A neutral O vacancy (6-fold site) in hexagonal lanthanum oxide [P-3m1] (30-atom supercell) was studied in DFT-PBEsol, where its theoretical maximum gap around the Fermi energy equals 3.048 eV and its theoretical energy separation between the highest filled and lowest empty states equals 0.373 eV. When undoped La2O3 (P-3m1) is measured, the band gap is 6.0 eV (indirect, approximate).

The (10-10) surface of AlCu [R-3m] (6.4 Å film) was studied in r²SCAN+D3(BJ), where its density of states N(E) averaged over approximately EF ± 0.2 eV equals 0.300 states/eV per atom.

Within DFT (LDA), an ultrathin sheet of Al3In2GaTe2Se4 (remark: doubtful) is found to have an average electron effective mass of 0.50 mₑ.

Within PBE+D3(BJ), an ultrathin sheet of BiAsSe2Te [R3m] (1L nanosheet) (remark: doubtful) is found to have a VBM depth below vacuum of 5.8 eV.

titanium dioxide (TiO2) [P6222] was studied in DFT-r2SCAN, where its V/N equals 20 A^3/atom. Experiment gives TiO2 (P42/mnm) a volume of 10.39 Å³/atom (300 K, diffraction).

A neutral Ge vacancy (site 2 of 2) in Si4CGe3 [Amm2] (32-atom supercell) was studied in GFN1-xTB (tight binding), where its density of states N(E) averaged over approximately EF ± 0.4 eV equals 0.202 states/eV per atom.

Within DFT-PBEsol, ordered ZnS0.5Se0.5 [Pmc21] is found to have a theoretical smallest direct gap of 1.625 eV.

Within DFT-r2SCAN, Sc on the Ti site (site 1 of 2) in Ti2Si3C5 [P3m1] (sublattice concentration 1/6) (remark: doubtful) is found to have a net spin magnetization integrated over the cell of 0.440 μ_B and a largest single-site spin moment (m_max) of 0.068 μ_B.

Within DFT-PBE, NiAs-type chromium antimonide(10-10) surface [P63/mmc] (t_film = 7.0 Å) is found to have a workfunction of 4.8 eV.

Within DFT-PBEsol, Ge on the In site (next to 2 As and 2 P) in In2Ga4PAs5 [Pm] (sublattice concentration 1/4) (remark: doubtful: it includes the strain energy of another functional's geometry) is found to have a substitution energy E_sub of 0.9 eV.

CuFeOSe(11-20) surface [P3m1] (t_film = 7.0 Å) was studied in revPBE (remark: not the ground state), where its largest single-site spin moment (m_max) equals 3.458 μ_B.

Se3S [Im-3m] was studied in DFT (LDA) (remark: doubtful: the cell and its end members may not have kept one structure), where its mixing energy relative to S and Se in the Pm-3m structure equals 14.82 meV per atom.